DFT-r2SCAN run on cubic Ta₆RhPd (space group #200) finished: formation energy per atom = -0.26 eV atom⁻¹
r2SCAN+rVV10 run on Sb2Se3 (space group C2/m) finished: bulk modulus K = 28 GPa; vs experiment: Sb2Se3 (Pnma): bulk modulus 32.7 GPa (powder, pressure-volume equation of state)
r2SCAN+rVV10 run on Ca3BiP (space group C2/m) finished: formation energy per atom = -1.17 eV atom⁻¹
DFT-r2SCAN run on orthorhombic Y₃WC₃ (space group #63) finished: formation energy per atom = -0.47 eV atom⁻¹
DFT-r2SCAN run on DyPtSi (space group Pnma) finished: C11 = 204 GPa, C12 = 80.6 GPa, C13 = 93.9 GPa, C22 = 257 GPa, C23 = 129 GPa, C33 = 226 GPa
r2SCAN+rVV10 run on orthorhombic RbY₂AgSe₄ (space group #63) finished: formation energy per atom = -1.72 eV atom⁻¹
r2SCAN+U run on BaCo2(AsO4)2 (space group R-3) finished: EFG Vzz (Ba) = 10.1 ×10²¹ V/m², electric field gradient asymmetry η at the barium nucleus = 0.00, magnitude of e²qQ/h at the Ba site = 57.4 MHz, highest ν_NQR(Ba) = 28.7 MHz, EFG Vzz (Co) = 10.5 ×10²¹ V/m², electric field gradient asymmetry η at the cobalt nucleus = 0.00
r2SCAN+rVV10 run on orthorhombic KCuThSeS₂ (space group #63) finished: cell volume per atom = 25.8 Å^3/atom